| Compound | Space group | System | Theory | Remark | Result | experiment |
|---|---|---|---|---|---|---|
| ScCu2InO4 | P-3m1 | - | r²SCAN | without LO-TO splitting | highest zone-center phonon 737 cm-1 | - |
| Hf4O10Zr | C2/m | - | PBEsol | - | lattice constant a 11.79 Å; lattice constant b 3.557 Å; lattice constant c 8.711 Å; density 10.08 g/cm³; mean distance to the nearest neighbour 2.169 Å; β of the conventional cell 119.5 ° | - |
| rhombohedral AgBiSe2 | R-3m | +2.4% biaxial strain in the (11-20) plane | SevenNet-0 (machine-learned potential) | - | volume 25.9 Å³/atom | unstrained AgBiSe2 (R-3m): volume 24.77 Å³/atom (diffraction) |
| C2SiTi | P3m1 | - | PBE | - | hole mass (harmonic mean over directions) 1.574 m_e | - |